{"compound": "zinc-blende InAs", "space_group": "F-43m", "system": "-2% biaxial strain in the (001) plane", "experiment": "unstrained InAs (zinc blende, F-43m): highest zone-centre phonon 217.3 cm⁻¹ (300 K, Raman)", "method": "SevenNet-l3i5+D3(BJ) (machine-learned potential)", "remark": "without LO-TO splitting", "highest zone-center phonon [cm-1]": 206}
{"compound": "HfZrS2Se2", "space_group": "P-3m1", "system": "+3% uniaxial strain along [1-100], other dimensions held", "method": "PBE+D3(BJ)", "energy relative to the unstrained cell [meV/atom]": 7.806, "uniaxial stress, positive in tension [GPa]": 3.628}
{"compound": "IrNiPt2Si2", "space_group": "R-3m", "method": "LDA", "volume [Å³/atom]": 14.5}
{"compound": "ZrO2", "space_group": "P42/nmc", "system": "-1% biaxial strain in the (110) plane", "experiment": "unstrained ZrO2 (P42/nmc): volume 11.13 Å³/atom (diffraction)", "method": "rigid-ion Morse (force field)", "remark": "doubtful", "volume [Å³/atom]": 10.8}
{"compound": "Nb3NiZn", "space_group": "I4mm", "system": "-0.8% uniaxial strain along [100]", "method": "PBE", "lattice constant c [Å]": 14.77, "density [g/cm³]": 8.390, "mean distance to the nearest neighbour [Å]": 2.718, "shortest distance from Ni to its first shell of neighbours [Å]": 2.653, "longest distance from Ni to its first shell of neighbours [Å]": 3.305, "mean transverse strain [%]": 0.301}
{"compound": "CsCl-type RuSc", "system": "+3% biaxial strain in the (111) plane, other dimensions held", "method": "PBE", "density of states within about 0.2 eV of the Fermi level [states/eV per atom]": 1.022, "mean Fermi velocity [10⁵ m/s]": 4.770, "energy relative to the unstrained cell [meV/atom]": 27.13, "mean in-plane stress, positive in tension [GPa]": 8.131}
{"compound": "rock-salt CSi", "space_group": "Fm-3m", "method": "GFN1-xTB (tight binding)", "energy relative to the P63mc (form 1) structure [meV/atom]": 831.5}
{"compound": "Ga3InSb4", "space_group": "R3m", "experiment": "Ga0.75In0.25Sb (alloy, F-43m): band gap 0.5 eV (polycrystal, 300 K, electrical and optical)", "method": "optB88-vdW", "calculated band gap [eV]": 0.00}
{"compound": "CaMgO6V2", "space_group": "Cmcm", "method": "PBE+U", "volume [Å³/atom]": 10.9}
{"compound": "Pd4Ge2Si3", "space_group": "Amm2", "method": "PBE", "formation energy [eV/atom]": -0.21}
{"compound": "K2PtH4", "space_group": "I4/mmm", "method": "HSE06", "calculated smallest direct gap [eV]": 3.830}
{"compound": "HgP2", "space_group": "P2_1/c", "method": "HSE06", "calculated smallest direct gap [eV]": 0.910}
{"compound": "CuGeSSe", "space_group": "Pmn2_1", "method": "LDA", "density of states within about 0.2 eV of the Fermi level [states/eV per atom]": 0.400}
{"compound": "Ge2O8SiSn", "space_group": "P1", "system": "-0.75% biaxial strain in the (001) plane", "method": "PBEsol", "volume [Å³/atom]": 16.9}
{"compound": "BiS3Sb3Te3", "space_group": "R3m", "method": "PET-OMat-S+D3(BJ) (machine-learned potential)", "lowest optical phonon at the zone centre (negative if imaginary) [cm⁻¹]": 13.12}
{"compound": "Ru2SSb", "space_group": "Pmm2", "method": "LDA", "formation energy [eV/atom]": -0.08}
{"compound": "GePdPtSi", "space_group": "Pmn2_1", "system": "+2% uniaxial strain along [001], other dimensions held", "method": "PBE", "mean distance to the nearest neighbour [Å]": 2.500, "shortest distance from Si to its first shell of neighbours [Å]": 2.447, "longest distance from Si to its first shell of neighbours [Å]": 2.636}
{"compound": "AlBi2Ga", "space_group": "P-4m2", "system": "+1.5% shear strain between [100] and [001]", "method": "PBE", "mean distance to the nearest neighbour [Å]": 2.785, "shortest distance from Al to its first shell of neighbours [Å]": 2.783, "longest distance from Al to its first shell of neighbours [Å]": 2.796}
{"compound": "GaSb2P2As", "space_group": "P3m1", "method": "PBE", "remark": "doubtful: it relaxed to a cell whose proportions differ from the given one's by over 8%", "formation energy [eV/atom]": 0.09}
{"compound": "MoSSe", "space_group": "P-6m2", "method": "PBE0", "calculated smallest direct gap [eV]": 1.972}
{"compound": "MnCdSeTe", "space_group": "P3m1", "method": "revTPSS", "magnetic moment [μB/atom]": 1.24}
{"compound": "N2SiZn", "space_group": "P2_1/c", "method": "LDA", "remark": "doubtful", "hole mass (harmonic mean over directions) [m_e]": 2.128}
{"compound": "Al5As2P3", "space_group": "R3m", "method": "PBEsol", "remark": "doubtful: it includes the strain energy of another functional's geometry", "formation energy [eV/atom]": -0.51}
{"compound": "Ni4TiW", "space_group": "C2/m", "system": "+2% biaxial strain in the (010) plane", "method": "PBE", "calculated band gap [eV]": 0.00}
{"compound": "W2Te3S", "system": "sheet, +3% biaxial strain in its plane", "method": "PBEsol", "mean distance to the nearest neighbour [Å]": 2.569, "height between the outermost atoms [Å]": 3.678, "shortest distance from W to its first shell of neighbours [Å]": 2.408, "longest distance from W to its first shell of neighbours [Å]": 2.749}
{"compound": "PdSe", "space_group": "P4_2/m", "system": "-3.6% uniaxial strain along [110]", "experiment": "unstrained PdSe (P42/m): density 7.8 g/cm³; unstrained PdSe (tetragonal, P42/m): a = 6.72, c = 6.9 Å", "method": "PBEsol", "lattice constant c [Å]": 6.983, "density [g/cm³]": 7.966, "mean distance to the nearest neighbour [Å]": 2.429, "shortest distance from Se to its first shell of neighbours [Å]": 2.412, "longest distance from Se to its first shell of neighbours [Å]": 2.450, "mean transverse strain [%]": 1.420}
{"compound": "O8TiV3", "space_group": "Cm", "system": "-3.6% biaxial strain in the (001) plane", "method": "r²SCAN", "lattice constant a [Å]": 11.59, "lattice constant b [Å]": 3.574, "lattice constant c [Å]": 6.700, "density [g/cm³]": 4.088, "mean distance to the nearest neighbour [Å]": 1.791, "shortest distance from V to its first shell of neighbours [Å]": 1.660}
{"compound": "HfN2Zr", "space_group": "Fdd2", "method": "PET-MAD-S 1.6 (machine-learned potential)", "transverse speed of sound in a polycrystal [km/s]": 4.053, "elastic Debye temperature [K]": 585.2}
{"compound": "vacancy-ordered double perovskite Cl6Cs2Pb", "experiment": "volume 31.38 Å³/atom (diffraction)", "method": "PBE", "volume [Å³/atom]": 35.3}
{"compound": "AlLu2O6Ti", "space_group": "I4/m", "method": "PBEsol", "density [g/cm³]": 8.252, "mean distance to the nearest neighbour [Å]": 1.966, "lattice constant a [Å]": 5.248, "lattice constant c [Å]": 7.610, "mean distance from the Ti site to its 6 nearest neighbours [Å]": 1.977}
{"compound": "TiNb2MoN4", "space_group": "P-3m1", "system": "-1% biaxial strain in the (0001) plane", "method": "PET-OMat-S (machine-learned potential)", "volume [Å³/atom]": 10.4}
{"compound": "B2CLuNi2", "space_group": "I4/mmm", "system": "+0.75% uniaxial strain along [110]", "method": "MACE-MPA-0 (machine-learned potential)", "volume [Å³/atom]": 10.6}